Crystal; Symmetry; System; Method; Remark; Result; measured
C6H6AlIO2; P-1; at 1 GPa; rev-vdW-DF2; doubtful; directional harmonic mean hole mass ⟨1/m_h*⟩⁻¹ 2.187 mₑ; -
Sr₂CaGa₂P₄; P1; +1.5% uniaxial strain along [100]; DFT-r2SCAN; -; directional harmonic mean hole mass ⟨1/m_h*⟩⁻¹ 0.361 mₑ; -
Al₂Ti₂O₇; C2/m; -; TASK; -; directional harmonic mean hole mass ⟨1/m_h*⟩⁻¹ 1.472 mₑ; -
2H-WS2; P63/mmc; +3.6% shear strain between [11-20] and [1-100]; GFN1-xTB (tight binding); -; "directional harmonic mean hole mass ⟨1/m_h*⟩⁻¹ 0.640 mₑ; elastic strain energy 5.705 meV/atom; shearing stress 2.969 GPa"; WS2 (single layer, P63/mmc): hole mass = 0.4 m_e (monolayer, film, 110 K, ARPES)
CH3GeNO; Pnma; at 2 GPa; rVV10; -; directional harmonic mean hole mass ⟨1/m_h*⟩⁻¹ 2.558 mₑ; -
SrGaTaO₅; C2/c; -0.75% uniaxial strain along [010]; DFT-r2SCAN; -; "directional harmonic mean hole mass ⟨1/m_h*⟩⁻¹ 2.610 mₑ; elastic strain energy 0.548 meV/atom; uniaxial tensile stress (negative in compression) -1.562 GPa"; -
Zn₄HfGeO₈; C2/m; -; DFT-PBEsol; -; "directional harmonic mean hole mass ⟨1/m_h*⟩⁻¹ 1.905 mₑ; median ħω of optical transitions 8.539 eV"; -
Sn₄Te₃SeH₄I₄; R3m; -; GLLB-SC; -; directional harmonic mean hole mass ⟨1/m_h*⟩⁻¹ 0.810 mₑ; -
Rb2CuBr7; I4/mmm; -; MS-PBEl; doubtful; directional harmonic mean hole mass ⟨1/m_h*⟩⁻¹ 6.239 mₑ; -
C₆H₅NO₃; P2₁/m; at 2 GPa; rev-vdW-DF2; -; directional harmonic mean hole mass ⟨1/m_h*⟩⁻¹ 2.133 mₑ; -
NaGaGeO₄; I-4; -; PBEsol+D3(BJ); doubtful: it relaxed to a cell whose proportions differ from the given one's by over 8%; "directional harmonic mean hole mass ⟨1/m_h*⟩⁻¹ 1.234 mₑ; arithmetic mean of the Voigt and Reuss shear moduli 22.51 GPa; Young's modulus (Voigt–Reuss–Hill average) 58.06 GPa; elastic stiffness c11 111.8 GPa; elastic stiffness c12 30.90 GPa"; -
YCoZn₄; F-43m; at 2.5 GPa; rSCAN; doubtful: the gap is so narrow that the bands may be inverted; directional harmonic mean hole mass ⟨1/m_h*⟩⁻¹ 0.200 mₑ; -
CaAlCl₅; C2/c; -; DFT-r2SCAN; doubtful; directional harmonic mean hole mass ⟨1/m_h*⟩⁻¹ 2.062 mₑ; -
LaAuS2; Pnnm; -; vdW-DF; doubtful; directional harmonic mean hole mass ⟨1/m_h*⟩⁻¹ 0.829 mₑ; -
rock-salt ZnO; Fm-3m; -1.5% uniaxial strain along [111]; DFT-PBEsol; doubtful; directional harmonic mean hole mass ⟨1/m_h*⟩⁻¹ 0.760 mₑ; unstrained ZnO (wurtzite, P63mc): hole mass = 0.59 m_e
InGaF₆; R-3; -; DFT-r2SCAN; doubtful; directional harmonic mean hole mass ⟨1/m_h*⟩⁻¹ 3.157 mₑ; -
Al8As3Sb5; R3m; -; DFT-r2SCAN; -; directional harmonic mean hole mass ⟨1/m_h*⟩⁻¹ 0.286 mₑ; -
Zr₄IrRh₃As₄; P-43m; -; DFT (LDA); -; directional harmonic mean hole mass ⟨1/m_h*⟩⁻¹ 0.352 mₑ; -
MgCd₂Zn₃Te₆; Cm; -2.25% biaxial strain in the (010) plane; DFT-PBEsol; -; "directional harmonic mean hole mass ⟨1/m_h*⟩⁻¹ 0.222 mₑ; elastic strain energy 7.778 meV/atom; average in-plane stress (σ_xx + σ_yy)/2 (tensile > 0) -1.718 GPa"; -
WSBr₄ (tungsten sulfide tetrabromide); P-1; on the lattice of WSCl4; DFT (LDA); -; directional harmonic mean hole mass ⟨1/m_h*⟩⁻¹ 0.920 mₑ; -
BaSrRhH₅; Imm2; +2.4% uniaxial strain along [100], other dimensions held; vdW-DF-cx; doubtful; directional harmonic mean hole mass ⟨1/m_h*⟩⁻¹ 1.965 mₑ; -
Ga₄TeSe₃; P6₃mc; +1% uniaxial strain along [1-100]; rev-vdW-DF2; doubtful: the gap is so narrow that the bands may be inverted; directional harmonic mean hole mass ⟨1/m_h*⟩⁻¹ 0.111 mₑ; -
InAlSe₂; I-42d; -; mBJ+SOC; -; directional harmonic mean hole mass ⟨1/m_h*⟩⁻¹ 0.553 mₑ; -
15R-carborundum; -; +0.75% shear strain between [11-20] and [1-100]; AK13; -; directional harmonic mean hole mass ⟨1/m_h*⟩⁻¹ 0.796 mₑ; unstrained SiC (α, hexagonal, P63mc): hole mass = 1 m_e
Zr₂S₃Se; -; two-dimensional structure; DFT-PBEsol; -; directional harmonic mean hole mass ⟨1/m_h*⟩⁻¹ 0.209 mₑ; -
scheelite-type LuVO4; I41/a; +1.6% biaxial strain in the (001) plane; DFT-PBEsol; doubtful; directional harmonic mean hole mass ⟨1/m_h*⟩⁻¹ 2.089 mₑ; -
LaAlTiO5; C2/c; on the lattice of LaAlSiO5; DFT-PBEsol; -; "directional harmonic mean hole mass ⟨1/m_h*⟩⁻¹ 2.821 mₑ; median ħω of optical transitions 8.224 eV"; -
C₇H₇BrN₂S; P-1; at 2 GPa; r²SCAN+D4; -; directional harmonic mean hole mass ⟨1/m_h*⟩⁻¹ 2.425 mₑ; -
LaSc₃Se₆; Imm2; -; DFT-r2SCAN; -; directional harmonic mean hole mass ⟨1/m_h*⟩⁻¹ 0.523 mₑ; -
InSbS₂; C2/m; -; MS2; doubtful; directional harmonic mean hole mass ⟨1/m_h*⟩⁻¹ 0.309 mₑ; -
LiAgPb₂S₃; Cm; -; DFT-PBEsol; -; "directional harmonic mean hole mass ⟨1/m_h*⟩⁻¹ 0.579 mₑ; arithmetic mean of the Voigt and Reuss shear moduli 15.98 GPa; Young's modulus (Voigt–Reuss–Hill average) 40.88 GPa; isotropic Poisson ratio (VRH) 0.279; aggregate compressional wave velocity V_P 2.833 km/s"; -
Ne (neon); Fm-3m; -; DFT-PBEsol; doubtful; directional harmonic mean hole mass ⟨1/m_h*⟩⁻¹ 5.531 mₑ; -